Calculated properties

ordered Ta0.5Nb0.5Sn2 [No. 140] was studied in r2SCAN, where its lattice constant a equals 6.904 Å and its lattice constant c equals 11.40 Å.
Within PBEsol, a film, in (110) orientation, of Au5La4Ca (film thickness ~10 Å, {110}-oriented with respect to the parent cubic axes) is found to have a lattice constant a of 5.215 Å, a lattice constant b of 18.56 Å, a mean distance to the nearest neighbour of 3.033 Å and a height between the outermost atoms of 8.155 Å.
Within r2SCAN, fluorine substituting for oxygen in pyrite-type iridium oxide (12.5% F-doped) is found to have a lattice constant a of 4.935 Å, a mean distance from the doped site to its 3 nearest neighbours of 2.101 Å and a change in volume per atom of 2.017 %.
Within r2SCAN, nitrogen substituting for oxygen in TlNa2PO4 [No. 121] (substitution level 1/16) is found to have a lattice constant a of 5.588 Å, a lattice constant c of 7.436 Å, a mean distance from the doped site to its nearest neighbour of 1.651 Å and a change in volume per atom of 0.184 %.
RhZnCuO4 [No. 74] was studied in r2SCAN, where its lattice constant a equals 5.716 Å, its lattice constant b equals 6.014 Å and its lattice constant c equals 8.816 Å.
Within r2SCAN, platinum substituting for silicon in D88 Zr5Si3 (substitution level 1/12) is found to have a lattice constant a of 8.002 Å, a lattice constant c of 5.595 Å, a mean distance from the doped site to its 11 nearest neighbours of 2.947 Å and a change in volume per atom of 0.537 %.
Silver substituting for cobalt in C15 Co2Nb [No. 227] (substitution level 1/16) was studied in r2SCAN, where its lattice constant a equals 6.734 Å, its mean distance from the doped site to its 6 nearest neighbours equals 2.474 Å and its change in volume per atom equals 2.717 %.
Within PBEsol, monoclinic silver carbonate is found to have a lattice constant a of 3.140 Å, a lattice constant b of 9.585 Å and a lattice constant c of 4.948 Å. Measurements on Ag2CO3 (P21/m) find a = 4.852, b = 9.549, c = 3.254 Å (295 K, synchrotron X-ray powder diffraction, on the paper's own axes).
Within r2SCAN, bromine substituting for tellurium in ScSbTe [No. 139] (substitution level 1/10) is found to have a lattice constant a of 4.186 Å, a lattice constant c of 17.62 Å, a mean distance from the doped site to its 5 nearest neighbours of 3.162 Å and a change in volume per atom of -0.243 %.
InRu4Hf3 [No. 12] was studied in r2SCAN, where its lattice constant a equals 7.898 Å, its lattice constant b equals 4.559 Å, its lattice constant c equals 7.852 Å, its density equals 13.14 g/cm³, its mean distance to the nearest neighbour equals 2.746 Å and its mean distance from Hf to its 8 nearest neighbours equals 2.779 Å.
Sr3Bi2 (tristrontium dibismuthide) [No. 148] was studied in r2SCAN, where its lattice constant a equals 9.932 Å and its lattice constant c equals 21.32 Å.
Within r2SCAN+D3(BJ), Sb substituting for Se (site 2 of 2) in NbSe2 [Cm] (1 in 24) is found to have a lattice constant a of 5.970 Å, a lattice constant b of 3.446 Å, a lattice constant c of 6.707 Å, a mean distance from the doped site to its 3 nearest neighbours of 2.899 Å and a change in volume per atom of -0.153 %.
TiCuGe [No. 62] was studied in r2SCAN, where its lattice constant a equals 6.265 Å, its lattice constant b equals 3.798 Å, its lattice constant c equals 7.247 Å, its density equals 7.090 g/cm³, its mean distance to the nearest neighbour equals 2.470 Å and its shortest distance between two atoms equals 2.380 Å.
Antimony substituting for tellurium (3-fold site) in BiTeO4 [No. 1] (substitution level 1/8) was studied in r2SCAN, where its lattice constant a equals 5.623 Å, its lattice constant b equals 6.975 Å, its lattice constant c equals 9.994 Å, its mean distance from the doped site to its 3 nearest neighbours equals 2.002 Å and its change in volume per atom equals -0.120 %.
Within r2SCAN, Au substituting for Ta (6-fold site) in Ta4AlC3 [P63/mmc] (3.12% Au) is found to have a lattice constant a of 3.127 Å, a lattice constant c of 24.26 Å, a mean distance from the doped site to its 6 nearest neighbours of 2.376 Å and a change in volume per atom of 0.573 %.
Within r2SCAN, S substituting for As in Fr3Cu3As2 [R-3m] (1 in 8) is found to have a lattice constant a of 6.429 Å, a lattice constant c of 21.33 Å, a mean distance from the doped site to its 3 nearest neighbours of 2.207 Å and a change in volume per atom of -1.072 %.
Ga substituting for Si in KEuSiS4 [P21/m] (1 in 4) was studied in PBEsol, where its lattice constant a equals 6.810 Å, its lattice constant b equals 5.809 Å, its lattice constant c equals 8.969 Å, its mean distance from the doped site to its 4 nearest neighbours equals 2.254 Å and its change in volume per atom equals 1.259 %.
Within r2SCAN, InZn12 [No. 12] is found to have a lattice constant a of 10.28 Å, a lattice constant b of 8.926 Å and a lattice constant c of 5.092 Å.
Within r2SCAN, Ca2Rh4NiB4 [Fmmm] is found to have a lattice constant a of 5.483 Å, a lattice constant b of 9.315 Å and a lattice constant c of 11.22 Å.
Within r2SCAN, GeSiCSn [No. 5] is found to have a lattice constant a of 7.437 Å, a lattice constant b of 10.38 Å, a lattice constant c of 5.165 Å, a density of 5.359 g/cm³, a mean distance to the nearest neighbour of 2.136 Å and a mean distance from Ge to its 4 nearest neighbours of 2.491 Å.
Within r2SCAN, Na substituting for Ge in Sc5Ge3 [P63/mcm] (1 in 12) is found to have a lattice constant a of 7.995 Å, a lattice constant c of 5.900 Å, a mean distance from the doped site to its 11 nearest neighbours of 3.083 Å and a change in volume per atom of 1.825 %.
Within r2SCAN, Mo2PtC [P-3m1] is found to have a lattice constant a of 2.912 Å, a lattice constant c of 7.053 Å, a density of 12.79 g/cm³, a mean distance to the nearest neighbour of 2.285 Å and a shortest distance between two atoms of 2.111 Å.
Tellurium substituting for phosphorus in Cs2PSe5 [No. 2] (substitution level 1/4) was studied in r2SCAN, where its lattice constant a equals 7.566 Å, its lattice constant b equals 7.693 Å, its lattice constant c equals 10.39 Å, its mean distance from the doped site to its 4 nearest neighbours equals 2.663 Å and its change in volume per atom equals 2.385 %.
Mn4FeGe3 [P-31m] was studied in r2SCAN, where its lattice constant a equals 7.197 Å and its lattice constant c equals 4.952 Å.